Calculated properties

Calculations on the (01-11) Ni₃Zn₂Ge₄ surface in No. 164 (no spin) with r2SCAN yield a specific surface energy of 1.05 J/m^2.
Calculations on MgPtCl₄ in No. 65 with r2SCAN yield a total magnetic moment per atom of 0.00 μB per atom.
With r2SCAN, we obtain for the (010) Sr₂PaN₃ surface in No. 70 an ionisation energy of 2.68 eV.
Calculations on the (001) HgAl₄ surface in No. 59 (another cut) with r2SCAN yield a specific surface energy of 0.28 J/m^2.
Calculations on the (01-15) Ti₂OsIr₂Ge₂ surface in No. 160 with r2SCAN (remark: may be polar) yield a specific surface energy of 2.08 J/m^2.
Calculations on Mn₂FeH₆ in No. 225 with r2SCAN yield a formation enthalpy of -0.11 eV atom⁻¹.
Calculations on RbKPbSnBr₂Cl₄ in No. 11 with r²SCAN+rVV10 yield an average volume per atom of 30.1 A^3/atom.
Calculations on the (101) ZrVIr surface in No. 38 with r2SCAN yield a specific surface energy of 2.63 J/m^2.
Calculations on ScZrW₃C₅ in No. 31 with r2SCAN yield an average volume per atom of 11.1 A^3/atom.
Calculations on Ni₃Al₂Si in No. 164 with PBEsol yield a K0 of 188 GPa.
Calculations on LuGa₃ in No. 194 with BEEF-vdW yield a formation enthalpy of -0.41 eV atom⁻¹. Experimentally, LuGa3 (Pm-3m) has a formation enthalpy of -209 kJ/mol (high-temperature direct synthesis calorimetry).
Calculations on Ta2Pt3Se4S4 in Pbam with HSE06 yield a calculated minimum direct energy gap of 1.20 eV.
Calculations on the (010) PbGe₅₁ surface in No. 1 with r2SCAN (remark: may be polar) yield a specific surface energy of 0.97 J/m^2.
With r2SCAN, we obtain for HfZr2Si in P42/n an average volume per atom of 20.4 A^3/atom.
With r²SCAN+U, we obtain for Sr2FeAlO5 in Ima2 a total magnetic moment per atom of 0.00 μB per atom.
Calculations on LaTa₃O₉ in No. 51 with HSE06 yield a calculated bandgap energy of 3.84 eV. Measurements on LaTa3O9 (perovskite) find a band gap of 3.87 eV.